ZrPt₅Cu₂ (No. 139) by r²SCAN => calculated bandgap energy 0.00 eV
Cu4HfZrSe6 (Pm), +0.8% uniaxial strain along [010] by rev-vdW-DF2 => calculated bandgap energy 0.35 eV
double perovskite Ca₂CoTeO₆, ferromagnetic (001) planes stacked antiferromagnetically by HSE06 => calculated bandgap energy 3.53 eV
copper germanium sulfide (No. 44), 2.5 GPa by HSE06 => calculated bandgap energy 0.74 eV; vs observed: Cu2GeS3 (Cc) at ambient pressure: band gap 1.59 eV (exciton photoluminescence)
CoSc₂O (No. 166), uniaxially strained by -1% along [0001] by HSE06 => calculated bandgap energy 0.00 eV
3R-tantalum carbosulfide, +1% isotropic strain within the (0001) plane by HISS => calculated bandgap energy 0.00 eV
CsAu2As (Cmcm) by M06-HF => calculated bandgap energy 5.86 eV
TaNb₂MoC₄ (No. 1), ordered P1 structure by HSE06 => calculated bandgap energy 0.00 eV